Calculated properties

Task: estimate the MACE-MPA-0 (machine-learned potential) result for GeMgN2 in R3m.
Answer: VRH shear modulus G 64.12 GPa, polycrystalline Young's modulus (Hill) 163.9 GPa, elastic constant C11 238.6 GPa, elastic constant C12 75.81 GPa, elastic constant C13 50.36 GPa and elastic constant C33 277.6 GPa

Q: What does PET-OMat-S (machine-learned potential) give for Ir5Ru3 in Amm2?
A: The V/N is 14.2 Å³ per atom.

Q: What does PW91 give for O5SbTa in I4mm (remark: doubtful)?
A: The harmonic average of the effective mass of holes over crystal directions is 1.478 m₀.

Task: estimate the MACE-MPA-0 (machine-learned potential) result for Al3Ir2Ti in P-3m1.
Answer: V/N 15.0 Å³ per atom

Q: What does DFT-PBE give for AlN5Sc3Y in R3m?
A: The elastic constant C44 is 127.5 GPa, the ν_VRH is 0.228, the longitudinal wave velocity of the polycrystalline aggregate is 8.876 km/s, the S-wave velocity of the polycrystalline material is 5.267 km/s and the θ_D from elastic constants is 768.9 K.

Q: What does GFN1-xTB (tight binding) give for an isolated sheet of C (in-plane uniaxial ε = +1%, ⊥ shortest lattice translation) (remark: doubtful: the k-mesh, or the interpolation on it, may be too coarse)?
A: The strain-induced change in total energy is 2.332 meV atom⁻¹ and the uniaxial membrane stress (negative in compression) is 3.126 N/m.

Q: What does PBE+U give for MgO in Fm-3m?
A: The theoretical electronic band gap is 4.78 eV.
Experimentally, MgO (Fm-3m) has a band gap of 7.8 eV (magnesia).

Q: What does MEAM (force field) give for Co4Pd in Cmcm?
A: The lowest zone-center optical phonon frequency (negative if imaginary) is 127.3 cm⁻¹.

Task: estimate the DFT-PBEsol result for NbMoN2 in P-3m1.
Answer: V/N 10.2 Å³ per atom

Q: What does DFT-PBEsol give for LiNa2Se3 in Cmcm (keeping the Na2LiS3 lattice)?
A: The average DOS within approximately ±0.4 eV of the Fermi level is 0.278 states/eV per atom.

Task: estimate the SevenNet-0+D3(BJ) (machine-learned potential) result for B2Cl8Mg in P-3m1.
Answer: formation energy per atom -1.23 eV per atom

Task: estimate the DFT (LDA) result for TiOCl in Pmmn (+3% biaxial strain in the (001) plane).
Answer: average DOS within approximately ±0.2 eV of the Fermi level 0.501 states/eV per atom and average in-plane normal stress (+ tensile, − compressive) 6.291 GPa

Q: What does HSEsol give for HfO4Ti in P-4m2 (keeping the HfZrO4 lattice)?
A: The theoretical electronic band gap is 3.40 eV.
When HfO4Ti (orthorhombic, Pbcn) is measured, the optical gap is 3.42 eV (nanostructure, nanocrystalline sputtered film, allowed indirect transition, optical transmission).

Q: What does PBE+D2 give for shandite Co3S2Sn2 (ferromagnetic order)?
A: The net spin moment is 0.13 Bohr magnetons per atom.
As measured, Co3S2Sn2 (shandite, R-3m) has a saturation moment per atom of 0.1329 μB (magnetometry).

Q: What does DFT-PBEsol give for CdZn3S4 in P3m1 (+1.2% uniaxial strain along [1-100])?
A: The harmonic average of the effective mass of holes over crystal directions is 0.466 m₀, the strain-induced change in total energy is 0.718 meV atom⁻¹ and the uniaxial stress (tension positive) is 0.941 GPa.

Task: estimate the DFT-PBEsol result for Hf2N6TiZr3 in P3m1 (ε_biax = -2.4% in the (0001) plane).
Answer: average DOS within approximately ±0.4 eV of the Fermi level 0.324 states/eV per atom, strain-induced change in total energy 20.15 meV atom⁻¹ and average in-plane normal stress (+ tensile, − compressive) -12.44 GPa

Task: estimate the DFT (LDA) result for LaPrCl6 in P-6 (+2.4% biaxial strain in the (0001) plane).
Answer: max. atomic spin moment m_s 2.165 μB

Task: estimate the PBE+D3(BJ) result for MoReTe4 in Cm.
Answer: average DOS within approximately ±0.2 eV of the Fermi level 0.444 states/eV per atom

Q: What does DFT-PBEsol give for ScHfNi4 in F-43m?
A: The density ρ is 9.581 g/cm^3, the ⟨d_NN⟩ is 2.549 Å, the a-axis length is 6.823 Å and the mean bond length between the Ni site and its 6 nearest neighbours is 2.412 Å.

Task: estimate the DFT-PBEsol result for Ba2CuHgO4 in P4/mmm (ε_biax = +1.6% in the (100) plane).
Answer: V/N 18.4 Å³ per atom

Q: What does DFT-PBE give for N4NbW2Zr in Pmm2 (ε_biax = -1.5% in the (001) plane)?
A: The theoretical electronic band gap is 0.00 eV.

Q: What does DFT-PBEsol give for Al2O3 in R3m (-1.2% uniaxial strain along [0001])?
A: The effective mass of electrons is 0.37 m₀.

Task: estimate the DFT (r2SCAN) result for LaCo2B2 in I4/mmm (+0.8% biaxial strain in the (001) plane).
Answer: V/N 13.3 Å³ per atom

Q: What does PET-OMAD-S (machine-learned potential) give for baddeleyite-type HfO2 (ε_[010] = -3%, uniaxial)?
A: The V/N is 11.3 Å³ per atom.
In the lab, unstrained HfO2 (P21/c) shows a volume of 11.53 Å³/atom (diffraction).